DFT results

Within r2SCAN+rVV10, CuC3N3H4Cl [P-1] is found to have a compression modulus of 25 GPa. Within r²SCAN, triclinic CuWO4 [P-1] is found to have a pressure coefficient of the highest zone-center phonon frequency of 1.59 cm⁻¹ per GPa, a mode Grüneisen parameter of the highest-frequency zone-center phonon of 0.15, a pressure-induced shift rate of the highest-frequency Raman peak of 1.59 cm⁻¹ per GPa, a bulk modulus from hydrostatic compression of 87 GPa and a frequency of the highest optical mode at q = 0 neglecting LO–TO splitting of 895 cm^-1. Experiment gives it a highest zone-centre phonon of 906 cm⁻¹ (single crystal, Raman scattering). Within r²SCAN, ScTiB4 [P6/mmm] is found to have a volume per atom of 9 Å^3/atom. Within r²SCAN, CaPtCd intermetallic [Pnma] is found to have a compression modulus of 77 GPa. The (10-11) surface of 1T-SiTe2 [P-3m1] was studied in vdW-DF3-opt2, where its work function φ equals 5.3 eV. Within r²SCAN, Mn in an interstitial position in barium yttrium oxide Ba₂Y₂O₅ [C2/m] (remark: for that concentration alone, with the framework broken) is found to have an E_bind (single Mn interstitial) of -3.29 eV. A (100) slab of Co₅Al₆ intermetallic [Immm] was studied in r²SCAN, where its E_surf equals 2.2 J/m². C1 Ir12 O12 Y36 [Pmm2] (non-spin-polarized) was studied in r²SCAN, where its mass per unit volume equals 7.72 g/cm3, its cohesive energy per atom equals 6.17 eV/atom and its Fermi-level density of states equals 0.60 per eV per atom. the calcium nickel phosphide Ca₂Ni₁₂P₇ [P-6] was studied in r²SCAN, where its calculated Eg equals 0.0 eV. H1 I1 Mg1 S1 [P6₃mc] (scheme: MBD-FI, parts: layers) was studied in HSE06+MBD-FI (on r2SCAN+rVV10's structures), where its E_exf (HSE06+MBD-FI) equals 17.3 meV/Å^2. PrZnAl [C2/m] was studied in r²SCAN (remark: 4f levels left out), where its calculated Eg equals 0.0 eV. Within r2SCAN+U, Co16SiO3(CO3)15 [R32] is found to have a ΔEf of -1.6 eV/atom.